Task: estimate the WC result for a trigonal Si₃GeSn₂(112̄0) slab (space group P3m1) (4.1 Å thick hydrogen-passivated film).
Answer: CBM depth below vacuum 2.96 eV

Task: estimate the PBE+D3 result for B substituting for Si (site 2 of 3) in GeSi5C5Sn (space group R3) (1 in 10).
Answer: calculated max. energy gap near EF 1.453 eV and calculated E_LUMO − E_HOMO 0.000 eV

Task: estimate the PBEsol result for Pb substituting for In in rhombohedral InAlO₃ (space group R32) (on 1 of 8 sublattice sites).
Answer: calculated max. energy gap near EF 1.226 eV and calculated E_LUMO − E_HOMO 0.000 eV

Task: estimate the PBE+D3(BJ) result for a monoclinic InGa₂Al₂As₅(010) slab (space group Cm) (8.2-Å-thick slab).
Answer: IP 5.12 eV

Q: What does Stillinger-Weber (force field) give for monoclinic Hg₃ZnSe₂S₂ (space group Pm)?
A: The Debye temperature ΘD from the average sound velocity is 204.3 K.

Q: What does PBE+D3 give for an orthorhombic InGa₂PSb₂(010) slab (space group Imm2) (6.4-Å-thick slab) (remark: doubtful: it includes the strain energy of another functional's geometry)?
A: The surface energy σ is 0.70 J m⁻².

Task: estimate the PBEsol result for a neutral vacant Mg site in trigonal MgCd₂PAs (space group P3m1) (30-atom supercell).
Answer: mean outward relaxation of the nearest neighbours around the defect 0.074 Å and largest atomic shift in the host crystal 0.180 Å

Task: estimate the PBEsol result for a neutral vacant Mn site in tetragonal MnZnTe₂ (space group P4̄m2) (pure-element reservoirs, 32-atom supercell).
Answer: ΔEf 1.03 eV

Q: What does PBEsol give for a (100)-oriented surface of ferroselite (FeSe₂) (21.2-Å-thick slab)?
A: The vacuum work function is 5.04 eV.

Q: What does PBE0@PBE give for a 4H-SiC(101̄0) slab (space group P6₃mc) (5.3 Å thick hydrogen-passivated film)?
A: The IP is 6.10 eV.

Q: What does PBE give for orthorhombic BaCoMnGe₂ (space group Fdd2) (remark: doubtful)?
A: The volume is 20.9 Å³ per atom.

Task: estimate the rSCAN result for Bi substituting for W in trigonal NbWS₂Se₂ (space group P3m1) (on 1 of 4 sublattice sites).
Answer: mean density of states in a window of roughly ±0.4 eV centred on EF 0.505 states/eV per atom

Task: estimate the TPSS result for N substituting for Se in ZrSnS3Se (space group P3m1) (1 in 4).
Answer: net magnetic moment of the simulation cell (spin only) 1 Bohr magnetons and largest single-site spin moment (m_max) 0.562 Bohr magnetons

Q: What does HSE06 give for a CuPt-ordered In₀.₅Ga₀.₅Sb(112̄0) slab (6.8-Å-thick slab)?
A: The IP is 4.98 eV.

Q: What does PET-MAD-S 1.6 (machine-learned potential) give for a trigonal InGaAl₂N₄(112̄0) slab (space group P3m1) (6.5-Å-thick slab)?
A: The surface energy σ is 1.74 J m⁻².

Task: estimate the HSE06@PBE result for orthorhombic SnSSe (space group Imma).
Answer: calculated electronic band gap 1.10 eV
When SnSSe (alloy, P-3m1) is measured, the band gap is 1.59 eV (nanostructure, diffuse reflectance).

Q: What does EAM (force field) give for a hexagonal close-packed Ni(101̄0) slab (17.2-Å-thick slab)?
A: The surface energy σ is 1.84 J m⁻².
In the lab, Ni (Fm-3m) shows a mean surface energy of 2.28 J/m² (solid-vapor surface).

Q: What does HSE06@PBE give for a slab model of the (100) surface of SrCdGeTe₄ (about 13 Å thick, orientation given in the ordered crystal's axes, with sulfur in place of the outermost tellurium)?
A: The IP is 5.72 eV.

Q: What does RPBE give for As substituting for Te (next to 4 Cd) in tetragonal ordered Cd₀.₆Hg₀.₄Te (space group I4̄m2) (x_As = 10%)?
A: The calculated E_LUMO − E_HOMO is 0.000 eV.

Q: What does PBE give for a (0001)-oriented surface of quartz (SiO₂) (space group P3₂21) (9.1-Å-thick slab)?
A: The calculated electronic band gap is 3.77 eV.
In experiments on bulk SiO2 (hexagonal, P3121), the band gap is 8.9 eV (direct).

Task: estimate the PBE result for the (11-20) surface of CdHgS2 (space group P3m1) (4.2 Å film).
Answer: calculated Eg (direct) 1.871 eV

Task: estimate the LDA result for a 2D sheet of HfSnTeSSe₂ (remark: doubtful: it includes the strain energy of another functional's geometry).
Answer: ΔE_mix vs. isostructural 2D HfSnS₂Se₂ and 2D HfSnTe₂Se₂ 7.717 meV atom⁻¹

Task: estimate the r2SCAN result for Ni substituting for Co in a sheet of NbCoTe2 (1 in 8).
Answer: vacuum work function 4.52 eV

Task: estimate the PBE result for rhombohedral ZnSiN₂ (space group R3m).
Answer: second-order elastic constant C13 80.69 GPa, second-order elastic constant C33 341.0 GPa and second-order elastic constant C44 75.39 GPa